| Formula | Symmetry | System | Theory | Remark | Result | lab value |
|---|---|---|---|---|---|---|
| K3Ni2O4 | Cmcm | temperature: 300 | Boltzmann equation in PET-OMat, on a structure that the potential relaxed and DFT didn't | without scattering by spins | κ_L along b at 300 K (BTE, MLIP) 1.63 W/(m K); κ_L,c(300 K) from MLIP + phonon BTE 4.30 W/(m K) | - |
| VMnGa5 | Cmmm | - | GGA-PBEsol | - | fully quasi-harmonic average linear thermal expansivity at 300 K using the PBEsol functional 14.6 ×10⁻⁶ K⁻¹; degree of cancellation of the positive part of the thermal expansion by negative-γ phonon modes at 300 K with the PBEsol functional 0.00 % | - |
| Al2TeS2 | I41md | - | a model fitted to full electron-phonon transport (PBEsol, on bands fitted to HSE06's, with spin-orbit coupling) | - | (S²σ)_max for holes 5 μW/(cm K²) | - |
| Nb2S9 | P-1 | - | r2SCAN+rVV10 | - | formation enthalpy -0.68 eV atom⁻¹ | - |
| CdZnPb2As4 | I-4 | temperature: 300, mass of: Pb, mass: 118.7 | Boltzmann equation in r2SCAN+rVV10, with Pb's mass set to 118.7 | without scattering by electrons; metallic, and in good metals electrons carry most of the heat; the lattice part leaves out scattering by electrons, so may be too high | κ_l,avg (300 K, BTE, r2SCAN, mass of one element modified) 7.73 W/(m K); largest principal value of the r2SCAN BTE lattice thermal conductivity tensor at 300 K with the mass of one element artificially altered 7.84 W/(m K); smallest principal component of the lattice thermal conductivity tensor at 300 K from the Boltzmann transport equation with r²SCAN and a modified mass for one element 7.51 W/(m K); κ_L,max/κ_L,min at 300 K (r²SCAN, BTE, mass of one element modified) 1.04; isotopically pure average lattice thermal conductivity at 300 K (r2SCAN, BTE, one element's mass changed) 7.79 W/(m K); lattice thermal conductivity along the a axis at 300 K from the Boltzmann transport equation in r2SCAN with the atomic mass of one element changed 7.84 W/(m K) | - |
| CaIn2 | P63/mmc | (20-23) surface plane | r2SCAN+rVV10 | - | surface energy 0.99 J m⁻² | - |
| La3AlO6 | Cmc21 | - | Meep, on r2SCAN with the gap of HSE06 | - | flat-lens zone efficiency at λ = 365 nm 52.2 % | - |
| InB3O6 | C2 | - | r2SCANh | - | average volume per atom 11.9 Å³ per atom | - |
| CsAg5S3 | Pmma | plane: (0 1 0), donors: 10, acceptors: 10, bias: 0.3, permittivity: 22.4 | HSE06 with spin-orbit coupling, on the junction's k-mesh | - | calculated SOC-included band gap of the junction's host crystal 0.86 eV | - |
| LiMg3Ga3 | C2/m | - | r²SCAN | - | formation enthalpy -0.17 eV atom⁻¹ | - |
| SbAsSe3 | P21/c | - | HSE | - | calculated E_g^dir 1.91 eV | - |
| chalcopyrite AgGaTe2 | - | - | HSE | - | calculated electronic band gap 1.23 eV | band gap 1.32 eV (chalcopyrite, 300 K) |
| Li6Si2O7 | P-421m | - | r²SCAN | - | ρ 2.44 g cm⁻³; formation energy with respect to competing phases 16 meV per atom; cohesive energy per atom 5.19 eV atom⁻¹ | - |
| hübnerite (MnWO4) | - | - | r2SCAN+U | - | bulk modulus B_0 139 GPa | bulk modulus 131 GPa (single crystal, high-pressure single-crystal diffraction of Macavei and Schulz) |
| YMoO3 | Pnma | - | a symmetry test for piezoelectricity | - | highest piezoelectric coupling k² for thickness-longitudinal vibration 0.0 %; d_33,max 0.0 pC/N; absolute c-axis piezoelectric strain coefficient d_33 0.0 pC/N; maximum longitudinal piezoelectric constant e_33 0.00 C/m²; highest e31,f of a substrate-clamped film 0.00 C/m²; maximum piezoelectric voltage constant g_33 0.0 mV m/N | - |
| Ac6IrO12 | R-3 | - | Boltzmann equation in r2SCAN | - | Wigner coherence term as a fraction of the total lattice thermal conductivity at 300 K (r2SCAN, Boltzmann transport) 9.00 %; mode-averaged phonon linewidth normalized by frequency at 300 K with the r2SCAN meta-GGA 2.2 % | - |